Calculated properties

HSEsol run on germanium monosulfide, two-dimensional (2D) nanosheet finished: ionisation energy = 4.87 eV
PBEsol0 run on Sc2Ge2Te5 (P-3m1), at 4 GPa finished: theoretical band gap = 1.29 eV
r2SCAN+D4 run on MgZnO2 (P3m1, no. 156) finished: V/N = 11.7 Å^3/atom
HSE06@PBE run on GeSi2N4 (P21/m, no. 11), uniaxial [010] strain of +1.6%, laterally clamped finished: theoretical E_g (direct) = 5.238 eV
DFT-r2SCAN run on PtCo3Ge2Si2 (Pm), at 12 GPa finished: d_max from Pt to its first coordination shell = 2.836 Å, relative volume change = -5.489 %
GFN1-xTB (tight binding) run on 4H-copper (P63/mmc, no. 194), +1.5% strain applied along the [11-20] axis finished: V/N = 14.1 Å^3/atom; vs experiment: unstrained Cu (Fm-3m): volume 11.83 Å³/atom (diffraction)
TPSS run on ZrHf2TiSe8 (C222, no. 21) (remark: doubtful: it includes the strain energy of another functional's geometry) finished: E_form = -1.16 eV atom⁻¹
SevenNet-0 (machine-learned potential) run on Mg3CdZn2O6 (Cm, no. 8), (001) in-plane biaxial strain of -2% finished: V/N = 12.8 Å^3/atom
DFT-r2SCAN run on PrLuAgZn (P4mm, no. 99) (remark: doubtful: it includes the strain energy of another functional's geometry) finished: E_form = -0.34 eV atom⁻¹
BLYP run on Zr4Al2CN (P312, no. 149) (remark: doubtful: it includes the strain energy of another functional's geometry) finished: ΔE vs. P-3m1 order = -15.77 meV per atom
DFT-PBEsol run on Fe3Pt2Ni (P4/mmm, no. 123) (remark: not the ground state) finished: magnetic moment per atom = 1.67 μB/atom
WC run on GaAlNAs (P3m1, no. 156), at the lattice parameters of GaAlNP finished: density of electronic states g(E) within roughly 0.2 eV on either side of the Fermi level = 0.101 states/eV per atom
DFT-PBE run on WRh3 (P63/mmc), -2% biaxial strain in the (0001) plane finished: V/N = 14.0 Å^3/atom; vs experiment: unstrained WRh3 (P63/mmc): volume 14.00 Å³/atom (diffraction)
RPBE run on Nb5VN3 (Cm, no. 8), (001) in-plane biaxial strain of +0.75% finished: theoretical band gap = 0.00 eV
PET-MAD-S 1.6 (machine-learned potential) run on Pt2AuAg (P2/m, no. 10), under +1.8% shear between [010] and [001] finished: elastic strain energy = 0.491 meV per atom, τ_shear = 0.546 GPa
rigid-ion Morse (force field) run on BST50 (Fm-3m, no. 225), (001) in-plane biaxial strain of +2.4% finished: V/N = 12.8 Å^3/atom
DFT-PBE run on Bi2Te2Se, two-dimensional (2D) nanosheet, +2% in-plane biaxial strain (remark: without LO-TO splitting) finished: top zone-centre optical mode = 145 cm^-1
DFT (LDA) run on Bi3SbSe6, two-dimensional (2D) nanosheet finished: electron affinity (EA) = 5.27 eV
DFT-PBE run on Ba2FeNbO6 (Amm2) finished: d_max from Nb to its first coordination shell = 2.081 Å
MACE-MPA-0+D3(BJ) (machine-learned potential) run on Mo2SSe2Te (P3m1) finished: min. optical phonon freq. at Γ (imag. as negative) = 17.95 cm^-1
DFT-PBEsol run on Pb2LaIrO6 (R-3) finished: density of electronic states g(E) within roughly 0.2 eV on either side of the Fermi level = 0.529 states/eV per atom, electron spin polarization in an energy window around E_F = -23.94 %, maximum spin magnetic moment on a single atom = 0.588 Bohr magnetons
DFT-PBE run on cubic lead hafnate finished: bulk modulus K = 165 GPa; vs experiment: PbHfO3 (orthorhombic perovskite, Pbam): bulk modulus 142 GPa
DFT-PBE run on Zn5STe4 (I4/mmm, no. 139) (remark: doubtful) finished: V/N = 24.3 Å^3/atom
DFT-PBEsol run on TlBiO3 (Pbcm, no. 57) finished: E_form = -0.62 eV atom⁻¹
DFT (LDA) run on wurtzite cadmium telluride finished: elastic Debye temperature θ_D = 166.2 K; vs experiment: CdTe (zincblende, F-43m): Debye temperature 160 K (calorimetric, low-temperature limit)
DFT (LDA) run on HfSSe (P3m1) (remark: doubtful: the gap is so narrow that the bands may be inverted) finished: m_e* = 0.47 m0
DFT-PBEsol run on SrPd2Ge2 (I4/mmm, no. 139) finished: E_form = -0.73 eV atom⁻¹
SevenNet-l3i5 (machine-learned potential) run on PbCd4S5 (C2/m) finished: min. optical phonon freq. at Γ (imag. as negative) = 43.61 cm^-1
MACE-MPA-0 (machine-learned potential) run on CoNi3SiPb3 (Pm, no. 6) (remark: doubtful: it relaxed to a cell whose proportions differ from the given one's by over 8%) finished: V/N = 18.0 Å^3/atom
SCAN run on CrCl3, sheet finished: maximum spin magnetic moment on a single atom = 2.711 Bohr magnetons
DFT-HSE06 run on SnZnO2 (Cm), at 12 GPa finished: theoretical band gap = 1.47 eV
DFT-PBE run on Bi4Ti3O12 (C2/m), at 8 GPa finished: cell parameter a = 5.423 Å, b-axis lattice constant = 5.366 Å, unit-cell parameter c = 16.32 Å, theoretical density = 8.285 g/cc, mean nearest-neighbor separation = 1.997 Å, minimum distance from O to its nearest neighbors = 1.764 Å; vs experiment: Bi4Ti3O12 (orthorhombic, Aea2) at ambient pressure: density 7.85 g/cm³